* NbSiC2 in Pm: PET-OMAD-S (machine-learned potential) (remark: without LO-TO splitting) ω_max(Γ) 774 cm⁻¹
* tin monosulfide (SnS) in Pnma: DFT (PBEsol) G_VRH 24.63 GPa, modulus of elasticity (Hill average) 60.89 GPa, Poisson's ratio ν_H in the Hill approximation 0.236, polycrystalline longitudinal sound velocity 3.657 km/s, shear sound speed (polycrystalline) 2.149 km/s [experiment: shear modulus 23.1 GPa (at room temperature, from the speeds of sound, on a sintered polycrystal), Young's modulus 39.6 GPa (ultrasonic pulse echo), Poisson's ratio 0.251 (polycrystal, 97% dense, ultrasonic longitudinal and transverse speeds), longitudinal speed of sound 3715 m/s (ultrasonic pulse echo), transverse speed of sound 1701 m/s (ultrasonic pulse echo)]
* PbHfO3 in R3m, +2% biaxial strain in the (0001) plane, other dimensions held: DFT-LDA strain energy E_s 12.53 meV/atom, average in-plane stress (tensile positive) 7.180 GPa
* barium iron tantalate (Ba2FeTaO6) in P4/mmm, at 12 GPa: DFT (PBE) net magnetization 0.37 μB/atom
* Pb4Zn4S3Te5 in P3m1: MACE-MPA-0 (machine-learned potential) (remark: without LO-TO splitting) ω_max(Γ) 255 cm⁻¹
* BaNiSnTe4 in I-4, +0.75% biaxial strain in the (001) plane: DFT (PBE) computed band gap 0.00 eV
* ordered W0.5Mo0.5Se0.25S1.75 in Cm: PET-OMat-S+D3(BJ) (machine-learned potential) G_VRH 37.47 GPa, modulus of elasticity (Hill average) 92.84 GPa, Poisson's ratio ν_H in the Hill approximation 0.239
* Sr2CrFeO5 in Fmm2: PBE+U unit-cell parameter a 7.862 Å, unit cell dimension b 8.003 Å, unit cell dimension c 16.23 Å
* InGaPAs in P3m1, at 4 GPa: DFT (PBEsol) average volume per atom 22.7 Å³ per atom
* Ga2Al2GeO8 in C2/m, uniaxial strain ∥ [010]: -0.5%: r2SCAN+rVV10 effective mass of electrons 0.35 mₑ
* InAlO3 in R32: WC effective mass of electrons 0.26 mₑ
* ordered CdS0.5Se0.5 in P4/mmm, at 6 GPa: DFT (PBE) density of states within about 0.2 eV of the Fermi energy 0.077 states/eV per atom